monoclinic Cr₂NbVO₈ (P2/m)
functional: PBEsol
magnetic moment per atom: 0.50 Bohr magnetons per atom

cubic RhCu₇ (Fm3̄m), biaxially strained by -1% in the (001) plane
functional: PET-MAD-S 1.6 (machine-learned potential)
total energy per atom referenced to zero strain: 1.237 meV per atom
⟨σ_∥⟩ (tension positive): -1.755 GPa

MgCuZn2Se4 (I-42m)
functional: PBEsol
electronic DOS in a window of about ±0.2 eV centered on the Fermi energy: 0.618 states/eV per atom

rhombohedral GaAl₄P₄Bi (R3m)
functional: PBEsol
electronic DOS in a window of about ±0.2 eV centered on the Fermi energy: 0.105 states/eV per atom

hexagonal Ti₆RuGa₂ (P6̄2m)
functional: MACE-MPA-0 (machine-learned potential)
compression modulus: 117 GPa

orthorhombic MoPt₂ (Immm), under 12 GPa
functional: PET-OMAD-S (machine-learned potential)
average volume per atom: 14.3 A^3/atom
observed: MoPt2 (Immm) at ambient pressure: volume = 14.77 Å³/atom (diffraction)

tetragonal CrPt₆Mn (P4/mmm)
functional: HLE17
electronic DOS in a window of about ±0.2 eV centered on the Fermi energy: 1.096 states/eV per atom
spin polarization P close to the Fermi level: 14.75 %
maximum local spin moment: 4.322 Bohr magnetons

TlTe (I4/mcm), on the lattice of TlSe
functional: PBEsol
remark: without LO-TO splitting
highest-frequency Γ mode without LO–TO splitting: 155 cm^-1

tetragonal Y₂TaNbPb₂ (P4̄m2)
functional: HSE03
remark: without LO-TO splitting
highest-frequency Γ mode without LO–TO splitting: 202 cm^-1

monoclinic GaInAl₂N₄ (C2/m), at the lattice parameters of ScInAl₂N₄
functional: PBEsol
Hill shear modulus: 121.6 GPa
polycrystalline Young's modulus (Hill): 300.0 GPa
Hill-averaged Poisson ratio: 0.234
polycrystalline longitudinal elastic wave velocity v_l: 7.598 km/s
transverse sound velocity v_t of the polycrystalline aggregate: 4.478 km/s

rhombohedral COTe (R3m), uniaxially strained by +2% along [112̄0], zero transverse strain
functional: r2SCAN+D3(BJ)
remark: doubtful
directional harmonic mean hole mass ⟨1/m_h*⟩⁻¹: 1.593 m_0

orthorhombic Cu₂HgSnSe₄ (Pmm2)
functional: r²SCAN
mass density: 6.361 g/cm³
average nearest-neighbor distance ⟨d_NN⟩: 2.454 Å
observed: Cu2HgSnSe4 (tetragonal, I-42m): density = 6.514 g/cm³ (calculated from X-ray lattice parameters)

tetragonal Ni₃Zn (I4/mmm)
functional: BEEF-vdW
electronic DOS in a window of about ±0.2 eV centered on the Fermi energy: 0.901 states/eV per atom
spin polarization P close to the Fermi level: -52.98 %
maximum local spin moment: 0.361 Bohr magnetons

Ge2SnSSe2 (C2)
functional: r²SCAN
cell parameter a: 6.942 Å
lattice constant b: 13.01 Å
lattice constant c: 3.893 Å
mass density: 5.176 g/cm³
average nearest-neighbor distance ⟨d_NN⟩: 2.617 Å

trigonal Ni₂AgIn₂ (P3m1)
functional: PBEsol
average volume per atom: 16.6 A^3/atom

NiCo6Ag (P4/mmm)
functional: PBEsol
average volume per atom: 11.2 A^3/atom

tetragonal CaHfPb₂O₆ (P4mm)
functional: HSE06
theoretical energy band gap: 2.17 eV

Ba2Ag2TiSe4S (Cm)
functional: PET-OMAD-S (machine-learned potential)
average volume per atom: 24.3 A^3/atom

trigonal Ni₇PtSn₈ (P3̄m1)
functional: SevenNet-0 (machine-learned potential)
single-crystal elastic constant C44: 34.94 GPa
Hill-averaged Poisson ratio: 0.396
polycrystalline longitudinal elastic wave velocity v_l: 3.925 km/s
transverse sound velocity v_t of the polycrystalline aggregate: 1.626 km/s
θ_D from elastic constants: 209.1 K

K2ScTlCl6 (R3), R3 order with 20% unlike pairs
functional: PBE0-1/3
theoretical energy band gap: 6.47 eV

tetragonal CuCo₂GaTe₄ (I4̄2m)
functional: MACE-MPA-0 (machine-learned potential)
remark: not the ground state
single-crystal elastic constant C44: 26.57 GPa
Hill-averaged Poisson ratio: 0.311
polycrystalline longitudinal elastic wave velocity v_l: 3.365 km/s
transverse sound velocity v_t of the polycrystalline aggregate: 1.762 km/s
θ_D from elastic constants: 197.4 K

trigonal Cr₄Zn₂CAs (P3̄m1)
functional: LDA
magnetic moment per atom: 0.00 Bohr magnetons per atom

TiCo4Cu (F-43m)
functional: SevenNet-l3i5 (machine-learned potential)
compression modulus: 156 GPa

rhombohedral Mg₂Fe₃Al (R3̄m)
functional: r²SCAN
remark: doubtful
E_form: 0.04 eV per atom